1. monoclinic Hf1 O8 Sr1 Ta2 (Cm, monoclinic), +1.5% biaxial strain parallel to (001), zero out-of-plane strain: GGA-PBE (remark: doubtful) hole mass (harmonic mean over directions) 3.022 m_e
2. In2Te5 (I4/m): r²SCAN volume 35.9 Å³/atom [experiment: In2Te5 (C2/c): volume = 35.19 Å³/atom (diffraction)]
3. tetragonal Ge1 Mo1 O4 (I-4m2, tetragonal): GGA-PBE (remark: doubtful: it includes the strain energy of another functional's geometry) formation energy -1.55 eV/atom
4. SrPbSe2 (R-3m): GGA-PBE volume 30.8 Å³/atom
5. monoclinic N2 O1 Si1 Zr1 (P21, monoclinic): GGA-PBE density 3.373 g/cm³, mean distance to the nearest neighbour 1.756 Å, lattice constant a 5.937 Å, lattice constant b 5.114 Å, lattice constant c 6.009 Å, β of the conventional cell 118.2 °
6. orthorhombic Al1 As3 Ga1 In2 Sb1 (Pmm2, orthorhombic), under uniaxial strain of +1% in the [010] direction: GGA-PBEsol lattice constant a 4.238 Å, lattice constant b 8.539 Å, lattice constant c 5.942 Å, density 5.196 g/cm³, mean distance to the nearest neighbour 2.547 Å, shortest distance from Sb to its first shell of neighbours 2.613 Å
7. CsCl-type LiHg (Pm-3m, cubic), under uniaxial strain of +1.5% in the [110] direction: GGA-PBEsol lowest optical phonon at the zone centre (negative if imaginary) 275.0 cm⁻¹
8. monoclinic O8 Sc1 Ta2 Y1 (P2, monoclinic), +1.5% biaxial strain parallel to (001), zero out-of-plane strain: GGA-PBEsol (remark: doubtful) hole mass (harmonic mean over directions) 2.422 m_e